{"compound": "Cs5 Cu1 O2 Te1", "space_group": "P4/mmm, #123", "method": "MACE-MPA-0 (machine-learned potential)", "remark": "without LO-TO splitting", "highest Γ-point phonon frequency [1/cm]": 601}
{"compound": "stannite-type Cu2HgSnS4", "system": "+1% axial strain in the [110] direction", "method": "PBEsol", "remark": "without LO-TO splitting", "highest Γ-point phonon frequency [1/cm]": 336}
{"compound": "Sc2 Ti1 Zn6", "space_group": "P6/mmm, #191", "method": "MACE-MPA-0 (machine-learned potential)", "remark": "without LO-TO splitting", "highest Γ-point phonon frequency [1/cm]": 227}
{"compound": "yttrium fluoroselenide", "space_group": "P-6m2, #187", "method": "r²SCAN", "remark": "without LO-TO splitting", "highest Γ-point phonon frequency [1/cm]": 338}
{"compound": "Al2 As6 B1 Ga3", "space_group": "P3m1, #156", "system": "(0001) plane strained biaxially by +1.6%, remaining dimensions unchanged", "method": "r²SCAN", "remark": "without LO-TO splitting", "highest Γ-point phonon frequency [1/cm]": 626}
{"compound": "C3 Ge2 Mo1", "space_group": "P3m1, #156", "method": "PBEsol", "remark": "without LO-TO splitting", "highest Γ-point phonon frequency [1/cm]": 704}
{"compound": "Li3TaS4", "space_group": "P-43m", "method": "PBEsol", "remark": "without LO-TO splitting", "highest Γ-point phonon frequency [1/cm]": 456}
{"compound": "fergusonite lanthanum niobate", "space_group": "C2/c, #15", "system": "(010) plane strained biaxially by -1%", "method": "PBEsol", "remark": "without LO-TO splitting", "highest Γ-point phonon frequency [1/cm]": 788, "lab value": "unstrained LaNbO4 (monoclinic fergusonite, C2/c): highest zone-centre phonon = 803.4 cm⁻¹ (powder, 300 K, Raman spectroscopy)"}
{"compound": "As1 Cu1 Mg1", "space_group": "P63/mmc, #194", "method": "PBEsol", "remark": "without LO-TO splitting", "highest Γ-point phonon frequency [1/cm]": 275}
{"compound": "ordered Bi2Se0.5Te2.5", "space_group": "R-3m, #166", "system": "+1.6% axial strain in the [1-100] direction", "method": "rVV10", "remark": "without LO-TO splitting", "highest Γ-point phonon frequency [1/cm]": 138}
{"compound": "Ta4ZrRh", "space_group": "P4/mmm", "method": "HSE06", "remark": "without LO-TO splitting", "highest Γ-point phonon frequency [1/cm]": 202}
{"compound": "Mg2 Zn6 Zr1", "space_group": "P6/mmm, #191", "method": "SevenNet-l3i5 (machine-learned potential)", "remark": "without LO-TO splitting", "highest Γ-point phonon frequency [1/cm]": 199}
{"compound": "As1 I1 Sn2", "space_group": "R-3m, #166", "method": "PBEsol", "remark": "without LO-TO splitting", "highest Γ-point phonon frequency [1/cm]": 137}
{"compound": "B1 In2 La1 Rh2", "space_group": "P4/mmm, #123", "system": "at the lattice parameters of LaCo2In2B", "method": "PBEsol", "remark": "without LO-TO splitting", "highest Γ-point phonon frequency [1/cm]": 586}
{"compound": "Co3 Ga2 Sr1", "space_group": "P6/mmm, #191", "method": "HSE06", "remark": "doubtful; without LO-TO splitting", "highest Γ-point phonon frequency [1/cm]": 240}
{"compound": "Al3 N4 Y1", "space_group": "I-42m, #121", "system": "at the lattice parameters of YGa3N4", "method": "PBEsol", "remark": "without LO-TO splitting", "highest Γ-point phonon frequency [1/cm]": 618}
{"compound": "Ag2 B1 Ga1 S1 Se3", "space_group": "P1, #1", "system": "(001) plane strained biaxially by -1%", "method": "PBEsol", "remark": "without LO-TO splitting", "highest Γ-point phonon frequency [1/cm]": 605}
{"compound": "Ga1 Mn1 Rh2", "space_group": "Fm-3m, #225", "system": "+1.5% axial strain in the [001] direction", "method": "HSE06", "remark": "without LO-TO splitting", "highest Γ-point phonon frequency [1/cm]": 245}
{"compound": "Al1 B1 Ga4 N6", "space_group": "R3, #146", "system": "under an applied pressure of 6 GPa", "method": "r²SCAN", "remark": "without LO-TO splitting", "highest Γ-point phonon frequency [1/cm]": 826}
{"compound": "Bi3 Sb1 Se3 Te3", "space_group": "R3m, #160", "method": "GFN1-xTB (tight binding)", "remark": "without LO-TO splitting", "highest Γ-point phonon frequency [1/cm]": 229}
{"compound": "Be1 Te2 Zn1", "space_group": "Pmn21, #31", "system": "+2.4% strain along [001], no Poisson relaxation", "method": "r²SCAN", "remark": "without LO-TO splitting", "highest Γ-point phonon frequency [1/cm]": 466}
{"compound": "Lu2 Se1 Sn1", "space_group": "R-3m, #166", "method": "r²SCAN", "remark": "without LO-TO splitting", "highest Γ-point phonon frequency [1/cm]": 171}
{"compound": "Al1 Br1 O4 Sb2", "space_group": "P4/mmm, #123", "method": "PBEsol", "remark": "without LO-TO splitting", "highest Γ-point phonon frequency [1/cm]": 621}
{"compound": "S2 Se4 Sn3", "space_group": "P3m1, #156", "method": "r2SCAN+D3(BJ)", "remark": "without LO-TO splitting", "highest Γ-point phonon frequency [1/cm]": 325}
{"compound": "Al3 Ca1 Ru2", "space_group": "P4/mmm, #123", "method": "PET-OMAD-S (machine-learned potential)", "remark": "without LO-TO splitting", "highest Γ-point phonon frequency [1/cm]": 394}
{"compound": "Hf2 P1 S2", "space_group": "R-3m, #166", "method": "r2SCAN+D3(BJ)", "remark": "without LO-TO splitting", "highest Γ-point phonon frequency [1/cm]": 395}
{"compound": "D03 triiron aluminide", "system": "(111) plane strained biaxially by +1.2%", "method": "HSE06", "remark": "without LO-TO splitting", "highest Γ-point phonon frequency [1/cm]": 347}
{"compound": "antiperovskite potassium auride oxide", "method": "PBEsol", "remark": "without LO-TO splitting", "highest Γ-point phonon frequency [1/cm]": 241}
{"compound": "KAg3SnSe4", "space_group": "P-43m", "method": "PBEsol", "remark": "without LO-TO splitting", "highest Γ-point phonon frequency [1/cm]": 243}
{"compound": "As1 H1 K1 Na1", "space_group": "P3m1, #156", "method": "HISS", "remark": "without LO-TO splitting", "highest Γ-point phonon frequency [1/cm]": 2035}
{"compound": "ordered InAs0.8Sb0.2", "space_group": "I-4, #82", "system": "sheared by +3.6% between the [001] and [110] axes", "method": "PBEsol", "remark": "without LO-TO splitting", "highest Γ-point phonon frequency [1/cm]": 218}
{"compound": "RuAg", "space_group": "Pm-3m", "method": "PET-MAD-S 1.6 (machine-learned potential)", "remark": "without LO-TO splitting", "highest Γ-point phonon frequency [1/cm]": 219}